DFT results

Formula & Symmetry & System & Functional & Calculated electronic band gap [eV] & observed \\
\hline
Ba3Bi2 & P-3m1 & - & rev-vdW-DF2 & 0.22 & - \\
fluorite-type In$_2$Au & - & +0.8% uniaxial strain along [111] & HISS & 0.00 & unstrained In2Au (Fm-3m): band gap 0 eV (a metal, no gap) \\
TaHf$_3$S$_6$Te$_2$ & C2/m & - & r2SCAN+rVV10 & 0.00 & - \\
Mo$_2$TaZr & Fm-3m & - & HSE06 & 0.00 & - \\
AsS$_2$ & P2$_1$ & - & HSE06+D3(BJ) & 2.13 & - \\
GeSi$_3$ & I-42d & +3% uniaxial strain along [100] & LC-ωPBE & 4.99 & - \\
InTlThF$_6$ & P-6 & +3% biaxial strain in the (0001) plane & PBEsol & 2.56 & - \\
L12 trinickel silicide & - & - & optB86b-vdW & 0.00 & band gap 0 eV (metallic, no gap) \\
SnSiGe2 & P-4m2 & -2.25% biaxial strain in the (001) plane & PBE0 & 1.23 & - \\
BSi2As & I-42d & - & r2SCAN+D3(BJ) & 0.24 & - \\
WV3S8 & P-6m2 & on the lattice of WMo3S8 & r2SCAN+D3(BJ) & 0.00 & - \\
ZnPbCd$_2$Se$_4$ & I-42m & - & PBEsol & 0.90 & - \\